Calculated properties

Calculations on ordered Sn0.5Si0.5O2 (#65) with PBE0@PBE yield a theoretical lowest direct band-gap energy E_dir of 4.760 eV.
With PET-OMat-S (machine-learned potential), we obtain for EuMg2Bi2 (#164) a heat of formation of -0.55 eV per atom.
Calculations on Pb2HfTiO6 (P4mm) with PBE yield a lowest optical phonon frequency at Γ (imaginary shown as negative) of 42.50 1/cm, a ⟨ε∞⟩ of 6.268, a zero-frequency electronic refractive index (directional average) of 2.503 and a ne − no of -0.090.
Calculations on Mn3AgO6 (#9) with r²SCAN yield a magnetic moment of 1.00 μB/atom.
With PBEsol, we obtain for AlGa2N3 (Cm) a theoretical band gap Eg of 2.54 eV. When AlGa2N3 (alloy, P63mc) is measured, the band gap is 4.09 eV (film, photoluminescence peak).
Calculations on InGa2Al3As6 (#8) (-1.5% biaxial strain in the (001) plane, other dimensions held) with PBEsol yield a theoretical band gap Eg of 0.74 eV.
With PBEsol, we obtain for ordered In0.5Ga0.5N (#115) a V/N of 13.3 Å³ per atom.
Calculations on TaNbSi2C4 (#156) (P3m1 order with 20% unlike pairs) with PET-OMat-S (machine-learned potential) yield a V/N of 12.4 Å³ per atom.
With r²SCAN, we obtain for cubic CsCaBr3 a theoretical lowest direct band-gap energy E_dir of 5.458 eV.
With PBE, we obtain for Fe2IrPd (#123) (-0.8% biaxial strain in the (001) plane) a magnetic moment of 0.00 μB/atom.
With TASK, we obtain for GeS (#225) (on the lattice of GeSe) a theoretical lowest direct band-gap energy E_dir of 0.746 eV. When unstrained GeS (Pnma) is measured, the smallest direct gap is 1.7 eV (single crystal, 20 K, photoreflectance).
With r²SCAN, we obtain for Zr2Nb2WRe (#12) a heat of formation of -0.20 eV per atom.
With MACE-MPA-0+D3(BJ) (machine-learned potential), we obtain for LaPbAlTiO6 (#216) (+1% uniaxial strain along [001]) a V/N of 11.6 Å³ per atom.
Calculations on Ga6Se7 (#11) with PBE yield a calculated density of 4.903 g cm⁻³, a mean nearest-neighbour (NN) spacing of 2.519 Å, a lattice parameter a of 9.181 Å, a b-axis length of 3.801 Å, a c lattice constant of 19.16 Å and a β angle of the conventional unit cell of 100.5 °.
With r²SCAN, we obtain for C15 SrPd2 a DOS within ~0.2 eV of EF of 0.357 states/eV per atom.
With PBEsol, we obtain for Li2TaO2 (P-3m1) a lattice parameter a of 2.927 Å, a c lattice constant of 6.041 Å, a calculated density of 8.405 g cm⁻³, a mean nearest-neighbour (NN) spacing of 1.905 Å, a shortest Ta–neighbor distance in the first coordination shell of 2.303 Å and a longest center-to-vertex distance in the Ta coordination polyhedron of 2.304 Å.
Calculations on Pb2ZrHfO6 (#25) (-2% biaxial strain in the (001) plane) with MACE-MPA-0 (machine-learned potential) yield an E_strain of 7.138 meV atom⁻¹ and a mean biaxial stress (tension positive) of -3.524 GPa.
With PBEsol, we obtain for alpha-MgSO4 (+2.4% uniaxial strain along [010]) a longest center-to-vertex distance in the O coordination polyhedron of 1.508 Å and an average transverse strain of -0.416 %.
Calculations on GeSiN2O (#4) (-1.2% biaxial strain in the (001) plane) with PBEsol (remark: doubtful) yield a harmonic mean of the directional hole effective masses of 1.795 m0.
With r²SCAN, we obtain for ordered TaAs0.5P0.5 (#187) (+3% uniaxial strain along [11-20]) a lowest optical phonon frequency at Γ (imaginary shown as negative) of 149.3 1/cm.
Calculations on TiOTe (#156) with PBE+rVV10L yield a theoretical band gap Eg of 0.00 eV.
Calculations on NbCr3O8 (Pm) with PBE yield a V/N of 11.4 Å³ per atom.
Calculations on AgI (Fm-3m) with r²SCAN+D3(BJ) yield a V/N of 27.9 Å³ per atom. Measurements on AgI (P6mm) find a volume of 34.45 Å³/atom (diffraction).
Calculations on 1T-HfSe2 (#164) (-0.5% biaxial strain in the (0001) plane) with PET-OMat-S+D3(BJ) (machine-learned potential) yield a V/N of 24.1 Å³ per atom.